DFT (PBEsol) predicts that monoclinic ordered ZnPbAs₀.₅PSb₀.₅ in C2, No. 5 (remark: without LO-TO splitting) has a maximum zone-center phonon frequency (no LO-TO splitting) of 311 cm⁻¹.
r²SCAN+rVV10 predicts that cubic RhCd in P2₁3, No. 198 has a density of states within about 0.2 eV of the Fermi energy of 0.908 states/eV per atom.
r2SCAN meta-GGA gives orthorhombic MoCoRh₅Al in Pmmm, No. 47 a density of 10.79 g cm⁻³, a mean nearest-neighbour distance of 2.638 angstrom, an a-axis lattice constant of 3.732 angstrom, a lattice parameter b of 5.322 angstrom, a unit cell dimension c of 5.394 angstrom and a mean distance d_avg of the 12 nearest atoms from the Al site of 2.670 angstrom.
DFT (PBEsol) predicts that orthorhombic NiAsS in Pmn2₁, No. 31 has a Debye characteristic temperature from elastic data of 413.2 K.
DFT (PBEsol) predicts that cubic Au₃VTe₄ in P4̄3m, No. 215 (remark: doubtful) has a static relative permittivity of 15.8.
HISS predicts that monoclinic ordered K₃AgI₀.₅Br₁.₅ in C2, No. 5 has a computed VBM–CBM gap of 2.36 eV.
r2SCAN meta-GGA predicts that orthorhombic ordered SrSe₀.₈Te₀.₂ in Immm, No. 71 (+3.6% axial strain in the [001] direction) has a longest Te bond length in the first coordination shell of 3.334 angstrom and a mean lateral strain ε_lat of -0.890 %.
MACE-MPA-0 (machine-learned potential) gives tetragonal Pb₄GeTe₅ in I4/mmm, No. 139 a bulk modulus B0 of 39 GPa.
DFT (PBEsol) gives SrCaBiBr in R3m (remark: without LO-TO splitting) a maximum zone-center phonon frequency (no LO-TO splitting) of 169 cm⁻¹.
r²SCAN+D3(BJ) gives S in Cmme (at 8 GPa) (remark: without LO-TO splitting) a maximum zone-center phonon frequency (no LO-TO splitting) of 773 cm⁻¹. When S (orthorhombic S8, Fddd) at ambient pressure is measured, the highest zone-centre phonon is 470 cm⁻¹ (powder, Raman).
r2SCAN meta-GGA predicts that tetragonal HfTiSi in I4/mmm, No. 139 has an electron-phonon resistivity at 300 K of 34.1 μΩ·cm.
HISS predicts that orthorhombic HfSe₂ in Pnma, No. 62 has a computed direct band gap of 1.241 eV. In the lab, HfSe2 (1T, P-3m1) shows a smallest direct gap of 2.02 eV (reflectivity).
r²SCAN+D3(BJ) predicts that MgSe in P4/nmm has a V/N of 23.4 Å^3/atom.
r2SCAN meta-GGA predicts that monoclinic Ta₃W₂Mo in P2/m, No. 10 has a density of states within about 0.2 eV of the Fermi energy of 0.714 states/eV per atom.
vdW-DF-C09 gives orthorhombic GaNbO₄ in Cmcm, No. 63 a ΔEf of -2.47 eV/atom.
PET-OMat-S (machine-learned potential) gives hexagonal LaAu₅ in P6/mmm, No. 191 a bulk modulus B0 of 105 GPa.
HSE06 hybrid DFT predicts that monoclinic KGaSe₂ in C2/c, No. 15 (under biaxial strain of +2.4% in the (001) plane) has a computed direct band gap of 3.442 eV.
DFT-LDA predicts that cubic ordered Sc₃Si₀.₅Ge₀.₅C in Fm3̄m, No. 225 has a density of states within about 0.2 eV of the Fermi energy of 0.477 states/eV per atom.
r2SCAN meta-GGA gives ilmenite-type ZnSnO₃ in R3̄, No. 148 (+3.6% axial strain in the [0001] direction) a V/N of 11.6 Å^3/atom.
HSE06 hybrid DFT predicts that orthorhombic Mg₅ZnO₆ in Amm2, No. 38 has a computed direct band gap of 4.693 eV.
DFT (PBEsol) gives MgIn2GeN4 in I-42m an average electron effective mass of 0.11 m_e.
SG4 gives tetragonal La₄SnSe₃ in I4/mmm, No. 139 a V/N of 28.9 Å^3/atom.
r2SCAN meta-GGA gives tetragonal BeHgZn₂Te₄ in P4̄m2, No. 115 a V/N of 28.6 Å^3/atom.
PET-OMAD-S (machine-learned potential) gives 2H-YCuO₂ in P6₃/mmc, No. 194 a bulk modulus B0 of 124 GPa.
DFT (PBEsol) gives orthorhombic ordered KNa₀.₅Li₀.₅ZnS₂ in C222, No. 21 (remark: without LO-TO splitting) a maximum zone-center phonon frequency (no LO-TO splitting) of 445 cm⁻¹.
r²SCAN+rVV10 predicts that monoclinic Ba₂SnI₆ in C2/m, No. 12 (remark: doubtful) has a harmonic mean of the directional hole effective masses of 1.390 m_e.
PET-OMat-S (machine-learned potential) gives SrCa2F6 in P-31m (+0.8% biaxial strain in the (0001) plane) a strain energy of 0.504 meV atom⁻¹ and an average of the two in-plane principal stresses (tension taken as positive) of 0.580 GPa.
rev-vdW-DF2 predicts that monoclinic GeSeTe in C2/m, No. 12 has a V/N of 27.2 Å^3/atom.
r2SCAN meta-GGA gives orthorhombic PdSnBi₂ in Cmmm, No. 65 a density of 9.769 g cm⁻³, a mean nearest-neighbour distance of 2.810 angstrom, an a-axis lattice constant of 5.911 angstrom, a lattice parameter b of 8.747 angstrom, a unit cell dimension c of 4.229 angstrom and a mean distance d_avg of the 7 nearest atoms from the Bi site of 3.130 angstrom.
PET-MAD-S 1.6 (machine-learned potential) predicts that orthorhombic BaScLiSSe₂ in Cmcm, No. 63 (under biaxial strain of +2% in the (100) plane) has a V/N of 24.3 Å^3/atom.
HSE06 hybrid DFT predicts that tetragonal Ti₂ZrNi₄Sb₄ in I4̄2m, No. 121 (applied [100]–[001] shear of +4.5%) has a computed direct band gap of 1.337 eV, a strain energy of 7.845 meV atom⁻¹ and a shear stress of 2.986 GPa.
DFT-LDA predicts that trigonal AuPAs in P3m1, No. 156 (remark: doubtful) has a mean Fermi speed of 9.856 10⁵ m/s.